Computed values

Within PET-MAD-S 1.6 (machine-learned potential), TiMoCN [R3m] is found to have a volume of 10.0 Å³ per atom. Sr2Ni7Cd3O14 [C2/m] was studied in PBE+U, where its magnetic moment equals 0.00 μB per atom. Measurements on Hf0.5Ti0.5O2 (orthorhombic, Pbcn) find an optical gap of 3.42 eV (film, as deposited, indirect allowed transition, XPS Hf:Ti 0.48:0.52, optical absorption). ordered Hf0.5Ti0.5O2 [Pc] (-2.4% biaxial strain in the (001) plane, other dimensions held) was studied in HSE06, where its calculated band gap equals 4.76 eV. Cd3MnAs2I2 [P3m1] (+2% uniaxial strain along [1-100]) was studied in PBEsol, where its mean transverse strain equals -0.729 %. ordered Ga0.5Al0.5As0.5Sb0.5 [Pmm2] was studied in PBE, where its formation energy equals -0.26 eV per atom. Within SevenNet-l3i5 (machine-learned potential), GaIn2BP4 [Cm] (at 4 GPa) is found to have a volume of 19.6 Å³ per atom. In3TeSeS [Cm] was studied in TPSS (remark: doubtful: it includes the strain energy of another functional's geometry), where its formation energy equals -0.42 eV per atom. Mg2Cd2P2BrCl [C2] (+0.5% uniaxial strain along [010]) was studied in PBE, where its longest distance from Cl to its first shell of neighbours equals 2.441 Å. Within CHGNet 0.3.0 (machine-learned potential), HfMoN2 [P-6m2] (+0.5% biaxial strain in the (11-20) plane) is found to have an energy relative to the unstrained cell of 0.300 meV/atom and a mean in-plane stress, positive in tension of 1.021 GPa. LiCH3O3 [Pna21] (at 4 GPa) was studied in PET-OMat-S+D3(BJ) (machine-learned potential), where its volume equals 8.2 Å³ per atom. Ag3In3SnSb [Pmm2] was studied in MACE-MPA-0 (machine-learned potential), where its formation energy equals 0.06 eV per atom. ordered SnS1.8Se0.2 [P3m1] was studied in PBE+D3(BJ), where its calculated band gap equals 0.74 eV. Within r2SCAN, PbIrAs2 [R3m] (at 4 GPa) is found to have a density of states within about 0.2 eV of the Fermi level of 0.444 states/eV per atom and a mean Fermi velocity of 5.656 10⁵ m/s. Within PBEsol, Ba2CaTeO6 [Fm-3m] (at 6 GPa) is found to have a volume of 14.1 Å³ per atom. Within r2SCAN, ordered ZnS0.25Se0.25Te0.5 [P3m1] is found to have an electron effective mass of 0.16 electron masses. Measurements on SnSe (Fm-3m) find a volume of 27.27 Å³/atom (diffraction). Within PBEsol, rock-salt SnSe [Fm-3m] is found to have a volume of 26.3 Å³ per atom.